DFT results

crystal  case  functional  phonon thermal conductivity along the c axis at room temperature from r2SCAN Boltzmann transport calculations [W/m-K]  observed
orthorhombic BaSi₂  temperature: 300  r2SCAN meta-GGA  1.44  thermal conductivity 1.6 W/(m K) (polycrystal, 295 K)